Computed values

Task: estimate the DFT-r2SCAN result for triclinic Li$_8$TaO$_6$ (#2).
Answer: cell volume per atom 8.6 Å³ per atom

Q: What does r²SCAN+rVV10 give for trigonal CaAg$_2$Te$_2$ (#164)?
A: The cell volume per atom is 27.0 Å³ per atom.

Q: What does r²SCAN+U give for ZnCo(PO4)(OH) (P-1)?
A: The cell volume per atom is 11.8 Å³ per atom.

Task: estimate the DFT-r2SCAN result for trigonal SrSnTeO$_6$ (#149).
Answer: cell volume per atom 14.6 Å³ per atom

In the lab, CoCrO4 (Cmcm) shows a volume of 11.92 Å³/atom (diffraction).
Task: estimate the r²SCAN+U result for CoCrO4 (Cmcm).
Answer: cell volume per atom 11.9 Å³ per atom

Task: estimate the r²SCAN+rVV10 result for monoclinic CaY$_2$Te$_4$ (#10).
Answer: cell volume per atom 34.2 Å³ per atom

Q: What does DFT-r2SCAN give for PrAsO4 (I41/a)?
A: The cell volume per atom is 13.0 Å³ per atom.

Task: estimate the DFT-r2SCAN result for monoclinic AgZnGaS$_3$ (#8).
Answer: cell volume per atom 20.9 Å³ per atom